| compound | symmetry | case | functional | result | experiment |
|---|---|---|---|---|---|
| ordered LiBa0.5Sr0.25Ca0.25P | C2/m | ε_[100] = +0.75%, uniaxial | HSE06 hybrid DFT | computed VBM–CBM gap 1.60 eV | - |
| CdMn2SSe2 | Imm2 | on the lattice of CdZn2SSe2 | HSE06 hybrid DFT | largest local spin magnetic moment μ_spin 4.482 Bohr magnetons | - |
| Y2Mo2O7 | Fd-3m | -0.8% uniaxial strain along [001] | HSE06 hybrid DFT | computed VBM–CBM gap 0.00 eV | - |
| sodium aluminum hexafluoride | I4/mmm | P = 5 GPa | HSE06 hybrid DFT | me* 0.62 m_0 | - |
| vanadium cobalt germanide VCoGe2 | P4/nmm | - | r2SCAN meta-GGA | elastic constant C33 240.7 GPa; elastic constant C44 97.65 GPa; Poisson's ratio (Voigt–Reuss–Hill average) 0.254; polycrystalline longitudinal sound velocity 5.943 km s⁻¹; isotropic aggregate VS 3.414 km s⁻¹; ΘD (elastic) 474.9 K | - |
| ruthenium bismuth oxide RuBi2O6 | C2/m | under biaxial strain of -1.6% in the (100) plane | DFT (PBEsol) | DOS within ~0.4 eV of EF 0.321 states/eV per atom; E(ε) − E(0) 5.761 meV atom⁻¹; ⟨σ∥⟩ (tension positive) -4.215 GPa | - |
| YSeCl | Pmmn | in the unit cell of YSCl | vdW-DF | computed VBM–CBM gap 2.20 eV | - |
| In2TeS4 | C2/m | - | BEEF-vdW | polycrystalline shear modulus in the Voigt-Reuss-Hill approximation 6.46 GPa; Young's modulus E in the Hill approximation 16.32 GPa; Poisson's ratio (Voigt–Reuss–Hill average) 0.264 | - |
| ordered In0.4Ga0.2Al0.4Sb | I-4m2 | - | mBEEF | me* 0.04 m_0 | - |
| C28H20F4N6 | P21/m | at 1.5 GPa | rVV10 | cell volume per atom 9.2 Å^3/atom | C28H20F4N6 (P21/m) at ambient pressure: volume 10.30 Å³/atom (200 K, diffraction) |
| ordered Mg0.2Cd0.4Zn0.4O | I-4m2 | - | vdW-DF2 | harmonic mean of the directional hole effective masses 0.449 m_0 | - |
| Mn2Pd5Cu intermetallic | I4/mmm | - | MACE-MPA-0 (machine-learned potential) | E_f -0.25 eV/atom | - |
| zinc scandium tin nitride ZnSc2SnN4 | Pm | - | PET-OMAD-S (machine-learned potential) | K0 138 GPa | - |
| Ta2Ir5Rh intermetallic | Amm2 | - | DFT (PBEsol) | D_calc 20.28 g/cm3; average nearest-neighbor distance ⟨dNN⟩ 2.719 angstrom; lattice parameter a 4.436 angstrom; b-axis lattice constant 5.516 angstrom; unit-cell parameter c 9.541 angstrom; mean Rh-site bond distance (CN = 12) 2.739 angstrom | - |
| TiNbCo4Ag2 | P-4m2 | - | MACE-MPA-0 (machine-learned potential) | K0 164 GPa | - |
| Ba4Ni intermetallic | Pm-3m | - | r2SCAN+rVV10 | DOS within ~0.2 eV of EF 0.786 states/eV per atom | - |
| Ti3P | I-4 | - | DFT (PBEsol) | cell volume per atom 14.9 Å^3/atom | - |
| NiAu2 | C2/m | at 8 GPa | DFT (PBEsol) | lattice parameter a 9.258 angstrom; b-axis lattice constant 2.797 angstrom; unit-cell parameter c 7.168 angstrom; D_calc 17.61 g/cm3; average nearest-neighbor distance ⟨dNN⟩ 2.528 angstrom; d_min(Ni–first shell) 2.407 angstrom | - |
| pyrochlore yttrium ruthenate | - | under biaxial strain of -3% in the (001) plane | r2SCAN meta-GGA | net magnetic moment μ 0.36 μ_B/atom | - |
| PbMg2Se2Te | Cmc2_1 | - | r2SCAN meta-GGA | computed VBM–CBM gap 2.02 eV | - |
| SrIn intermetallic | R-3m | starting from the CuPt-type structure | HSE12s | cell volume per atom 37.2 Å^3/atom | - |
| Y4N2STe2 | C2/m | - | HSE06 hybrid DFT | E_f -1.92 eV/atom | - |
| ordered Si0.5Ge0.5 | P6_3mc | - | r2SCAN meta-GGA | polycrystalline shear modulus in the Voigt-Reuss-Hill approximation 63.36 GPa; Young's modulus E in the Hill approximation 151.9 GPa; elastic constant C11 175.7 GPa; elastic constant C12 45.41 GPa; elastic constant C13 29.36 GPa | - |
| BiTaO4 | P2/c | - | r2SCAN meta-GGA | computed minimum direct band gap 3.142 eV | BiTaO4 (P-1): band gap 2.77 eV (powder, UV-visible diffuse reflectance) |